Calculated properties

## SiP2 (#55)
PET-OMat-S+D3(BJ) (machine-learned potential) results
average volume per atom: 19.1 Å³ per atom
measured: SiP2 (Pa-3): volume 15.28 Å³/atom (diffraction)